Computed values

| Formula | Symmetry | Method | Mean atomic volume [Å3/atom] | expt. |
|---|---|---|---|---|
| Na2Rh3PdB4 | C222 | DFT (r2SCAN) | 14.1 | - |
| CaCoO3 | Pm-3m | DFT (r2SCAN) | 10.3 | - |
| ZrVF₆ | R-3 | r2SCAN+U | 16.9 | ZrVF6 (Fm-3m): volume 16.74 Å³/atom (diffraction) |
| 1T-MnS2 | P-3m1 | DFT (r2SCAN) | 19.5 | MnS2 (Pa-3): volume 18.76 Å³/atom (diffraction) |
| Rb2LaNb2O7 | Cmcm | DFT (r2SCAN) | 15.2 | - |
| Sr₃LaMn₂O₈ | Amm2 | r2SCAN+U | 13.2 | - |
| sodium dititanate | Fdd2 | r2SCAN+U | 15.9 | - |
| Ca4SeS3 | Pm-3m | r2SCAN+rVV10 | 23.6 | - |